PBE predicts that tetragonal potassium silver indium selenide KAgIn2Se4 in I-4 (remark: doubtful) has an average electronic part of the relative permittivity of 7.378 and an isotropically averaged refractive index n(λ → ∞) of 2.716.
r2SCAN gives cubic ordered Cs0.75Rb0.25H in Pm-3m an average electronic part of the relative permittivity of 2.811, an isotropically averaged refractive index n(λ → ∞) of 1.677 and a birefringence n∥ − n⊥ relative to the optic axis of 0.000.
PBEsol gives GaAlAsP in Pm an average electronic part of the relative permittivity of 10.34 and an isotropically averaged refractive index n(λ → ∞) of 3.216.
PBEsol predicts that SnGeSi2O8 in Immm has an average electronic part of the relative permittivity of 3.995 and an isotropically averaged refractive index n(λ → ∞) of 1.999.
PBE gives trigonal ordered MgSn0.25Si0.75N2 in P3m1 (remark: doubtful) an average electronic part of the relative permittivity of 5.372 and an isotropically averaged refractive index n(λ → ∞) of 2.318.
PBE predicts that monoclinic ordered Sc0.5Al0.5BN2 in Pm has an average electronic part of the relative permittivity of 6.287.
PBEsol predicts that monoclinic ordered Sn0.5Ge0.5SSe in C2 has an average electronic part of the relative permittivity of 7.060 and an isotropically averaged refractive index n(λ → ∞) of 2.657.
PBEsol gives K3TaO8 in I-42m an average electronic part of the relative permittivity of 2.759, an isotropically averaged refractive index n(λ → ∞) of 1.661 and a birefringence n∥ − n⊥ relative to the optic axis of 0.015.
PBEsol predicts that trigonal aluminum indium gallium nitride Al2InGa3N6 in P31m has an average electronic part of the relative permittivity of 5.725, an isotropically averaged refractive index n(λ → ∞) of 2.393 and a birefringence n∥ − n⊥ relative to the optic axis of 0.029.
PBE gives monoclinic Ag4GeCS6 in Cm (remark: doubtful) an average electronic part of the relative permittivity of 6.916 and an isotropically averaged refractive index n(λ → ∞) of 2.630.
In the lab, BaTiO3 (Pm-3m) shows a refractive index of 2.4 (cubic perovskite, single crystal, paraelectric phase). In the lab, BaTiO3 (P4mm) shows an electronic permittivity of 5.4 and a size of the birefringence of 0.07 (single crystal). PBE gives cubic barium titanium oxide an average electronic part of the relative permittivity of 6.751, an isotropically averaged refractive index n(λ → ∞) of 2.598 and a birefringence n∥ − n⊥ relative to the optic axis of 0.000.
PBEsol gives Si6SnC5 in P31m (remark: doubtful) an average electronic part of the relative permittivity of 13.98 and an isotropically averaged refractive index n(λ → ∞) of 3.739.
PBEsol gives cubic perovskite cesium calcium tribromide in Pm-3m an average electronic part of the relative permittivity of 3.021, an isotropically averaged refractive index n(λ → ∞) of 1.738 and a birefringence n∥ − n⊥ relative to the optic axis of 0.000.
PBEsol predicts that tetragonal ordered AuBr0.5Cl0.5 in I41md has an average electronic part of the relative permittivity of 5.729 and an isotropically averaged refractive index n(λ → ∞) of 2.393.
Measurements on GeO2 (P42/mnm) find an electronic permittivity of 4.4 (along c). Measurements on GeO2 (amorphous) find a refractive index of 1.6. Measurements on GeO2 (hexagonal, P3121) find a size of the birefringence of 0.04. PBEsol gives tetragonal GeO2 (germanium oxide) in I41/amd an average electronic part of the relative permittivity of 4.039, an isotropically averaged refractive index n(λ → ∞) of 2.010 and a birefringence n∥ − n⊥ relative to the optic axis of 0.013.
PBEsol gives tetragonal calcium magnesium fluoride CaMgF4 in P4/mmm an average electronic part of the relative permittivity of 2.270, an isotropically averaged refractive index n(λ → ∞) of 1.507 and a birefringence n∥ − n⊥ relative to the optic axis of 0.010.